Computed values

WC run on SrAg2GeS4 in I222 finished: computed Eg = 0.30 eV; vs measured: SrAg2GeS4 (tetragonal): band gap 1.73 eV
v2-sregTM run on HfNbCr4 in F-43m, no. 216, +3% isotropic strain within the (110) plane finished: computed Eg = 0.00 eV
PET-MAD-S 1.6 (machine-learned potential) run on V2Cu in Fmmm, no. 69 finished: enthalpy of formation = 0.03 eV per atom
MGGAC run on Pt in Fm-3m, no. 225, +2.25% isotropic strain within the (111) plane finished: DOS within ~0.2 eV of EF = 1.554 states/eV per atom, Fermi-surface average of vF = 4.438 10⁵ m/s, Drude plasma energy ħω_p averaged over directions = 8.704 eV, ħω_p,ab = 8.267 eV, ħω_p,c = 9.517 eV, ρ0λ averaged over transport directions = 4.041 10⁻¹⁶ Ω m²; vs measured: unstrained Pt (Fm-3m): plasma energy 6.6 eV (300 K, infrared Drude fit); unstrained Pt (fcc, Fm-3m): plasma energy 5.15 eV (optical)
PBEsol run on K5AuI4 in I4/mmm, no. 139 finished: lowest optical phonon frequency at Γ (imaginary shown as negative) = 15.03 1/cm, direction-averaged optical dielectric constant = 3.135, n∞ (orientational average) = 1.770, optical anisotropy Δn (ne − no) = -0.007
MS-B86bl run on CsCl-type FeAl finished: magnetic moment per atom = 0.33 μB per atom
optB88-vdW run on CdI2-type SiS2, +0.75% axial strain in the [11-20] direction (remark: without LO-TO splitting) finished: highest phonon wavenumber at q = 0 (without LO–TO splitting) = 546 1/cm; vs measured: unstrained SiS2 (bulk chain structure of edge-sharing tetrahedra, Ibam): highest zone-centre phonon 630 cm⁻¹ (Raman)
r2SCAN run on RbCsMgBrCl3 in I4mm, no. 107, +3% isotropic strain within the (001) plane (remark: without LO-TO splitting) finished: highest phonon wavenumber at q = 0 (without LO–TO splitting) = 284 1/cm
PBEsol run on K2CaCdBiSb in I212121, no. 24 finished: lowest optical phonon frequency at Γ (imaginary shown as negative) = 47.36 1/cm
PBEsol run on BaHgAsH in P4/nmm, no. 129, -1.5% isotropic strain within the (001) plane finished: atomic volume = 21.6 Å³ per atom
rev-vdW-DF2 run on PbS2 in P63mc, no. 186 (remark: doubtful: it relaxed to a cell whose proportions differ from the given one's by over 8%) finished: atomic volume = 23.7 Å³ per atom
PET-MAD-S 1.6 (machine-learned potential) run on Rb2SnF2Cl4 in C2/m finished: atomic volume = 26.6 Å³ per atom